Calculated properties

Crystal	Space group	Case	experimental value	Method	Remark	Theoretical minimum vertical band gap [eV]
trigonal Mg$_{2}$STe	P3m1	-	-	DFT-HSE06	-	2.322
cubic ZnTe	F-43m	-	band gap 2.25 eV (cubic, 300 K)	r2SCAN+D3(BJ)-ATM+SOC	-	1.586
hexagonal YSeH	P-6m2	-	-	GW (G0W0 from LDA)	-	2.882
Ba2ZrSnO6	P4/mmm	-	BaZr0.5Sn0.5O3 (alloy, Pm-3m): band gap 4.2 eV (UV-vis diffuse reflectance at room temperature)	HSE06@PBE	-	4.285
Sr2HfZrO6	Amm2	-	-	DFT-r2SCAN	-	4.421
tetragonal GeSi$_{2}$	I-4m2	-	-	DFT-HSE06	-	1.195
rhombohedral Bi$_{2}$Se$_{3}$	-	-	band gap 0.3 eV (rhombohedral, single crystal)	DFT-HSE06	-	0.561
WTe$_{2}$	-	nanosheet, +0.5% biaxial strain in its plane	-	optB86b-vdW	-	1.080
tetragonal Ga$_{4}$PAs$_{3}$	I-42m	-	Ga4PAs3 (alloy, F-43m): band gap 1.72 eV (film, photoluminescence)	GW (G0W0 from PBE)	-	1.263
zinc-blende CdSe	F-43m	-	band gap 1.7 eV (zincblende, 300 K)	PBE+D3	-	0.585
Mg2SnSiO6	R3	on the lattice of Mg2GeSiO6	-	HSE03	-	5.717
SnSi4Ge11	Pm	+1% biaxial strain in the (010) plane	-	DFT-r2SCAN	doubtful: the gap is so narrow that the bands may be crossed or inverted	0.138
tetragonal ScGaAl$_{2}$N$_{4}$	P-42m	at 10 GPa	-	GW (G0W0 from PBE)	-	4.801
cubic perovskite KCdF$_{3}$	-	at 3 GPa	-	PBE0@PBE	-	8.107
phenacite-type Ge$_{3}$N$_{4}$	-	+2% biaxial strain in the (0001) plane, other dimensions held	-	r2SCAN+D3(BJ)	-	1.685
B3 AlAs	-	-1.5% biaxial strain in the (001) plane	unstrained AlAs (zincblende, F-43m): smallest direct gap 3.0 eV	PBE0@PBE	-	3.283
tetragonal GeSi$_{5}$N$_{8}$	I-4	+0.75% uniaxial strain along [110]	-	RPBE	-	3.987
rhombohedral Y$_{2}$In$_{2}$AlN$_{5}$	R-3m	-	-	DFT-PBE	-	1.667
Ba2SnTiO6	P4/mmm	at 16 GPa	-	GW (G0W0 from PBE)	-	3.795
monoclinic SnCSi$_{2}$O$_{8}$	C2	-	-	HSE06@PBE	-	4.780
ScIn3C3	P63/mmc	-	-	DFT-HSE06	-	1.000
rhombohedral Sn$_{3}$Ge$_{3}$N$_{8}$	R3	-0.8% biaxial strain in the (0001) plane	-	vdW-DF-cx	-	0.901
trigonal Al$_{2}$NP	P3m1	+2% biaxial strain in the (0001) plane	-	DFT-HSE06	-	0.401
2H-PbI$_{2}$	-	-3% biaxial strain in the (0001) plane	unstrained PbI2 (P-3m1): band gap 2.32 eV (298 K, direct)	GW (G0W0 from PBE)	-	3.129